First-principles data

At the PBEsol level, a sheet of WS2 shows an electron affinity of 3.8 eV. At the WC level, an atomically thin sheet of ScBi2SbTe6 (space group Cm) (1 layer) (remark: doubtful) shows an electron affinity of 3.8 eV. According to PBE, a (010) slab of YSc3InN5 (space group Imm2) (6.9 Å film) has an electron affinity of 3.0 eV. According to HSE06@PBE, an atomically thin sheet of WSSe (space group P-3m1) (4 layers) has an electron affinity of 4.1 eV. At the RPBE+U level, a (11-20) slab of 9R-zinc sulfide (3.8 Å film) shows an electron affinity of 3.0 eV. In the lab, ZnS (cubic, F-43m) shows an electron affinity of 3.9 eV (298 K). According to PBE+rVV10L, the (10-10) surface of Mg2ZnO3 (space group P-3m1) (7.8 Å film) has an electron affinity of 4.1 eV. According to r2SCAN+D3(BJ)-ATM, a sheet of W2S3Se (space group C2/m) (2 layers) has an electron affinity of 4.1 eV. According to PBE0@PBE, an atomically thin sheet of alpha-germanium monosulfide (2 layers) has an electron affinity of 2.9 eV. As measured, GeS (Pnma) has an electron affinity of 4.11 eV (photoemission ionisation energy minus band gap). At the PBE level, a (010) slab of monoclinic zirconia (5.2 Å film) shows an electron affinity of 1.7 eV. Experiment gives ZrO2 (phase not stated) an electron affinity of 2.5 eV. At the revPBE level, a (001) slab of TiGe2O6 (space group C2) (5.8 Å film) shows an electron affinity of 4.6 eV. According to LDA, a (11-20) slab of In2PAs (space group R3m) (4.3 Å film) has an electron affinity of 3.7 eV. At the PBE0@PBE level, a (100) slab of CaSrO4 (space group I422) (7.3 Å film) shows an electron affinity of 0.7 eV.